Computed values

formula & space group & experiment & method & mean atomic volume [A^3/atom] \\
\hline
cubic perovskite NiTlF3 & Pm-3m, #221 & - & r²SCAN & 13.6 \\
ordered Rb0.5K0.5MnAs & P4mm, #99 & - & r²SCAN & 25.9 \\
GaLi3 & Pmma, #51 & - & r²SCAN & 16.8 \\
MnCa2O3 & Fddd, #70 & - & r2SCAN+U & 12.8 \\
cubic perovskite RbPbCl3 & Pm-3m & - & r²SCAN & 36.1 \\
Cu3Ge4ReO12 & R-3 & - & r²SCAN & 9.7 \\
PdRhEu2 & Amm2, #38 & - & GGA-PBE & 24.0 \\
MgB4O7 & Pmn2_1, #31 & - & r²SCAN & 8.1 \\
AlZr2N MAX phase & - & - & r2SCAN+rVV10 & 16.3 \\
pyrite-type PbO2 & Pa-3, #205 & PbO2 (P42/mnm): volume = 13.87 Å³/atom (diffraction) & r²SCAN & 12.9 \\
CdSi4P4Cl2 & P-3m1, #164 & - & r2SCAN+rVV10 & 21.5 \\
Be2MgH6 & C2, #5 & - & HSE & 11.8 \\
Rb2SiP2 & Ibam, #72 & - & HSEsol & 28.9 \\
Cr7Se9Cl3 & P1, #1 & - & r²SCAN & 21.6 \\
ZrYb2S4 & Cmmm, #65 & - & r²SCAN & 23.4 \\
Ba2CoO3 & Cmcm & - & r2SCAN+U & 18.8 \\